Al3GaN4 (P-43m, No. 215)
functional: PBE
remark: without LO-TO splitting
highest phonon wavenumber at q = 0 (without LO–TO splitting): 692 cm⁻¹

PbGeI4 (C2/m, No. 12)
functional: PBE
remark: without LO-TO splitting
highest phonon wavenumber at q = 0 (without LO–TO splitting): 91 cm⁻¹

MoWS2Se2 (P-6m2, No. 187), biaxially strained by +3.6% in the (0001) plane, cell otherwise fixed
functional: MACE-MPA-0+D3(BJ) (machine-learned potential)
remark: without LO-TO splitting
highest phonon wavenumber at q = 0 (without LO–TO splitting): 422 cm⁻¹

InCu2ScO4 (C2/m, No. 12)
functional: MACE-MPA-0 (machine-learned potential)
remark: without LO-TO splitting
highest phonon wavenumber at q = 0 (without LO–TO splitting): 635 cm⁻¹

Y2Sc2GaN5 (C2/m)
functional: PET-OMAD-S (machine-learned potential)
remark: without LO-TO splitting
highest phonon wavenumber at q = 0 (without LO–TO splitting): 638 cm⁻¹

Sc4AsN3 (Cm, No. 8)
functional: LDA
remark: without LO-TO splitting
highest phonon wavenumber at q = 0 (without LO–TO splitting): 605 cm⁻¹

MoWS2Te2 (P-6m2, No. 187), -1.5% uniaxial deformation along [1-100]
functional: rVV10
remark: without LO-TO splitting
highest phonon wavenumber at q = 0 (without LO–TO splitting): 384 cm⁻¹

Al10CoNb (R-3, No. 148)
functional: PET-OMat-S (machine-learned potential)
remark: without LO-TO splitting
highest phonon wavenumber at q = 0 (without LO–TO splitting): 392 cm⁻¹

NbReS4, sheet
functional: PBEsol
remark: without LO-TO splitting
highest phonon wavenumber at q = 0 (without LO–TO splitting): 452 cm⁻¹

platinum disulfide (P-3m1, No. 164), +1% uniaxial deformation along [1-100]
functional: MACE-MPA-0+D3(BJ) (machine-learned potential)
remark: doubtful: it relaxed to a cell whose proportions differ from the given one's by over 8%; without LO-TO splitting
highest phonon wavenumber at q = 0 (without LO–TO splitting): 323 cm⁻¹
observed: PtS2 (P-3m1): highest zone-centre phonon = 343 cm⁻¹ (film, Raman)

bismuth sulfide (R-3m, No. 166)
functional: PET-MAD-S 1.6+D3(BJ) (machine-learned potential)
remark: without LO-TO splitting
highest phonon wavenumber at q = 0 (without LO–TO splitting): 273 cm⁻¹

Nowotny–Juza lithium zinc phosphide
functional: LDA
remark: without LO-TO splitting
highest phonon wavenumber at q = 0 (without LO–TO splitting): 386 cm⁻¹
observed: highest zone-centre phonon = 363 cm⁻¹ (Raman scattering)

SrNaP (P-62m, No. 189), biaxially strained by +1% in the (0001) plane, cell otherwise fixed
functional: PET-MAD-S 1.6 (machine-learned potential)
remark: without LO-TO splitting
highest phonon wavenumber at q = 0 (without LO–TO splitting): 248 cm⁻¹

Ru2CeSi2 (I4/mmm, No. 139), (001) in-plane biaxial strain of -0.5%
functional: PBEsol
remark: without LO-TO splitting
highest phonon wavenumber at q = 0 (without LO–TO splitting): 400 cm⁻¹

GaIn3Sb4 (Amm2, No. 38)
functional: PBEsol
remark: without LO-TO splitting
highest phonon wavenumber at q = 0 (without LO–TO splitting): 194 cm⁻¹

TiWTe8 (P422)
functional: PET-OMat-S (machine-learned potential)
remark: without LO-TO splitting
highest phonon wavenumber at q = 0 (without LO–TO splitting): 239 cm⁻¹